Calculations on trigonal Pt3TeSe5 (space group P3m1) (under biaxial strain of +3% in the (0001) plane) with PBE+D3(BJ) yield a theoretical band-gap energy of 0.00 eV.

Calculations on monoclinic ordered ZrW0.5Mo0.5N2 (space group Cm) with r²SCAN yield an atomic volume of 11.1 Å³/atom.

Experimentally, SnPt3 (Pm-3m) has a volume of 16.00 Å³/atom (diffraction). With SevenNet-l3i5 (machine-learned potential), we obtain for L12 SnPt3 an atomic volume of 16.8 Å³/atom.

Calculations on FeSnF4 (space group Cmmm) (on the lattice of FeCoF4) with PBE yield a highest spin magnetic moment among all atomic sites of 3.180 μ_B.